Calculated properties

tetragonal Ti2Ru4NiAl3 (space group P4mm, tetragonal) by DFT (PBEsol) => volume per atom 13.4 A^3/atom
tetragonal SiO2 (space group P41212, tetragonal), at 4 GPa by PET-OMat-S (machine-learned potential) => volume per atom 12.6 A^3/atom [measured: SiO2 (P41212) at ambient pressure: volume 14.11 Å³/atom (10 K, diffraction)]